Simulation summary

- Li2MgSnSe4 (Pc): SevenNet-0 (machine-learned potential) mean atomic volume 26 Å³/atom
- Sn4Cd2Te3S3 (Amm2): r2SCAN+SOC mean atomic volume 28 Å³/atom
- scheelite lithium yttrium tetrafluoride: r2SCAN+rVV10 mean atomic volume 12 Å³/atom; vs measured: volume 11.93 Å³/atom (diffraction)
- ZrTaCo2Ni2 (Imm2): DFT-PBEsol mean atomic volume 13 Å³/atom
- K4Na2PSb (Amm2): MACE-MPA-0 (machine-learned potential) mean atomic volume 34 Å³/atom
- ordered CdSe0.5S0.5 (Pmc2_1): SevenNet-l3i5 (machine-learned potential) mean atomic volume 28 Å³/atom
- TiV2Ag4 (I4mm): DFT-PBEsol mean atomic volume 16 Å³/atom
- W3TeO12 (R-3): MACE-MPA-0 (machine-learned potential) mean atomic volume 13 Å³/atom
- TaRu3 (P6_3/mmc): DFT (r2SCAN) mean atomic volume 15 Å³/atom
- Ti2Pt12ZnGa (I4/mmm): DFT-PBEsol mean atomic volume 15 Å³/atom
- Pd4Co3NiGe4 (I-42m): SevenNet-l3i5 (machine-learned potential) mean atomic volume 14 Å³/atom
- FePt2Mn (Cmmm): DFT-PBEsol mean atomic volume 14 Å³/atom
- Mg7Sn (I4/mmm): DFT-PBEsol mean atomic volume 22 Å³/atom
- CoNiAl5 (Cm): DFT-PBEsol mean atomic volume 14 Å³/atom
- Co3Ni3Cu (P6_3/m): EAM (force field) mean atomic volume 11 Å³/atom
- SrRuO3 (P63/mmc): DFT (r2SCAN) mean atomic volume 13 Å³/atom; vs measured: SrRuO3 (Pnma): volume 12.08 Å³/atom (diffraction)
- Ti5In4 (I4/mmm): MACE-MPA-0 (machine-learned potential) mean atomic volume 19 Å³/atom
- AgCuIn2Te4 (I-42m): N12 mean atomic volume 32 Å³/atom
- HfTe3Se (Ama2): PET-OMAD-S (machine-learned potential) mean atomic volume 29 Å³/atom
- La3YPo4 (Pm-3m): DFT-PBEsol mean atomic volume 34 Å³/atom
- LaY5Sb3As3 (Cm): DFT-PBEsol mean atomic volume 27 Å³/atom
- Hf2FePtSb2 (I-42d): DFT (LDA) mean atomic volume 19 Å³/atom
- Ta8VCrC8 (P4/m): DFT (r2SCAN) mean atomic volume 12 Å³/atom
- stannite copper zinc tin sulphide: DFT (r2SCAN) mean atomic volume 20 Å³/atom; vs measured: Cu2ZnSnS4 (I-4): volume 20.02 Å³/atom (293 K, diffraction)
- Ba2SrSnO (P4/mmm): MACE-MPA-0 (machine-learned potential) mean atomic volume 32 Å³/atom
- K2MnReF12 (R-3m): SevenNet-0 (machine-learned potential) mean atomic volume 16 Å³/atom
- BiSbGe2O7 (C2): DFT-PBEsol mean atomic volume 14 Å³/atom
- Sr2Zn3 (Cmce): DFT (r2SCAN) mean atomic volume 26 Å³/atom
- La2FeAlO6 (I4/m): MACE-MPA-0+D3(BJ) (machine-learned potential) (remark: not the ground state) mean atomic volume 12 Å³/atom
- Y2FeIrGa4 (Amm2): DFT (r2SCAN) (remark: not the ground state) mean atomic volume 18 Å³/atom
- YPtZnAl2 (I4mm): DFT (r2SCAN) mean atomic volume 18 Å³/atom
- Sr2CaTcO6 (I4/m): DFT-PBEsol mean atomic volume 13 Å³/atom